CsCu2Br3 (Cmcm, #63) by PBEsol => hole effective mass mh* harmonically averaged over directions 1.562 m₀
Au2WS4 (P-42m), +1.5% uniaxial strain along [110] by PBE+D3(BJ) => mean atomic volume 24.1 Å3/atom
CdZn5S4Se2 (P3m1, #156), uniaxial strain ∥ [1-100]: -0.8% by PBE => mean strain normal to the load axis 0.245 %
manganese sulfide (MnS) (R-3m, #166), uniaxial strain ∥ [0001]: +0.8% by PBE+rVV10L+U => mean atomic volume 18.0 Å3/atom [experiment: unstrained MnS (F-43m): volume 21.95 Å³/atom (diffraction)]
HfNbCN (P4/mmm, #123) by rev-vdW-DF2 (remark: without LO-TO splitting) => highest Γ-point phonon frequency 577 cm^-1
TaTiMo2Se8, isolated sheet by r2SCAN => electronic DOS in a window of about ±0.2 eV centered on the Fermi energy 0.445 states/eV per atom
monoclinic AlGaO3 by PBEsol => formation energy -2.51 eV atom⁻¹
InAl2N3 (Cm), +2.4% biaxial strain in the (010) plane, other dimensions held by PBE0@PBE => calculated energy band gap 3.04 eV
BaHgF4 (R-3m, #166), at 4 GPa by PBE0@PBE => calculated energy band gap 5.22 eV
YLiSi (P-62m, #189) by PBEsol => mean atomic volume 19.5 Å3/atom
SrGa2In2 (Imm2), -2.4% biaxial strain in the (010) plane by SevenNet-l3i5 (machine-learned potential) => total energy per atom referenced to zero strain 3.282 meV atom⁻¹, mean in-plane stress (negative in compression) -0.889 GPa
lead iron tantalate (Pb2FeTaO6) (Fm-3m, #225), uniaxial strain ∥ [111]: +1% by vdW-DF-C09 (remark: not the ground state) => net magnetic moment μ 0.50 μB/atom
PbCdSe2 (P3m1, #156) by r2SCAN => calculated energy band gap 1.16 eV
Cd4TeS3 (P-43m, #215), uniaxial strain ∥ [111]: +0.8% by PBEsol => hole effective mass mh* harmonically averaged over directions 0.205 m₀, total energy per atom referenced to zero strain 0.284 meV atom⁻¹, uniaxial stress (+ tensile, − compressive) 0.497 GPa
In6P3As2Sb (P3m1, #156) by rev-vdW-DF2 (remark: doubtful: it includes the strain energy of another functional's geometry) => formation energy -0.14 eV atom⁻¹
yttrium oxide (Y2O3) (R-3c, #167) by PBE => calculated lowest direct bandgap 4.609 eV [experiment: Y2O3 (cubic, Ia-3): band gap 5.6 eV]